Calculated properties

monoclinic ZrMoTe4 (P21/m) by vdW-DF (remark: doubtful: it includes the strain energy of another functional's geometry) → formation energy from the elements -0.47 eV atom⁻¹
As2Sb2SeS5, two-dimensional crystal by PBEsol → formation energy from the elements -0.18 eV atom⁻¹
rhombohedral SnSiGe2 (R3m) by PBE (remark: doubtful: it includes the strain energy of another functional's geometry) → formation energy from the elements 0.09 eV atom⁻¹
TiPtSe2Te2 (P3m1) by r2SCAN+SOC (remark: doubtful: it includes the strain energy of another functional's geometry) → formation energy from the elements -0.69 eV atom⁻¹
trigonal Al6In2Te2Se3S3 (P3m1) by PBE+D3(BJ)+SOC → formation energy from the elements -0.55 eV atom⁻¹
Ir3TeSe5 (Cm) by PBE → formation energy from the elements -0.31 eV atom⁻¹
tetragonal NbTiCN (I-4m2) by PBEsol → formation energy from the elements -1.23 eV atom⁻¹
tetragonal neodymium cuprate (I4/mmm) by PBEsol → formation energy from the elements -2.66 eV atom⁻¹
rock-salt gallium nitride (Fm-3m) by SevenNet-0 (machine-learned potential) → formation energy from the elements -0.10 eV atom⁻¹; vs observed: GaN (P63mc): formation enthalpy = -0.81 eV/atom (298 K, thermochemical tables)
tetragonal Tl3InS4 (I422) by PET-OMat-S (machine-learned potential) → formation energy from the elements -0.18 eV atom⁻¹
HfZrS2TeSe, two-dimensional crystal by AM05 (remark: doubtful: it includes the strain energy of another functional's geometry) → formation energy from the elements -1.34 eV atom⁻¹
SnSi (Imm2) by MACE-MPA-0 (machine-learned potential) → formation energy from the elements 0.21 eV atom⁻¹
trigonal Ga3AlN4 (P3m1) by PBEsol → formation energy from the elements -0.85 eV atom⁻¹
ScGaAlInO6 (R3) by RPBE (remark: doubtful: it includes the strain energy of another functional's geometry) → formation energy from the elements -2.20 eV atom⁻¹
monoclinic Ta3Nb3C4N2 (Pm) by MACE-MPA-0 (machine-learned potential) → formation energy from the elements -0.43 eV atom⁻¹
corundum-type indium oxide by PBEsol+D3(BJ) (remark: doubtful: it includes the strain energy of another functional's geometry) → formation energy from the elements -1.69 eV atom⁻¹; vs observed: formation enthalpy = -925.92 kJ/mol (α, 298 K)
monoclinic W3MoSe4Te3S (Pm) by PET-OMat-S+D3(BJ) (machine-learned potential) → formation energy from the elements -0.44 eV atom⁻¹
monoclinic TiSn3S4Te4 (C2/m) by LDA (remark: doubtful: it includes the strain energy of another functional's geometry) → formation energy from the elements -0.45 eV atom⁻¹
tetragonal Zr2CN (P4/mmm) by RPBE (remark: doubtful: it includes the strain energy of another functional's geometry) → formation energy from the elements -1.30 eV atom⁻¹
orthorhombic Ni2AlAs (Pmn21) by PBE → formation energy from the elements -0.42 eV atom⁻¹
orthorhombic Ni2GeSi (Pmm2) by r2SCAN (remark: doubtful: it includes the strain energy of another functional's geometry) → formation energy from the elements -0.25 eV atom⁻¹
SnCSi (P3m1) by PBEsol → formation energy from the elements 0.50 eV atom⁻¹
hexagonal VMo3N4 (P63/mmc) by MACE-MPA-0 (machine-learned potential) → formation energy from the elements -0.52 eV atom⁻¹
monoclinic K2ZnCdO3 (P21) by MACE-MPA-0 (machine-learned potential) → formation energy from the elements -1.36 eV atom⁻¹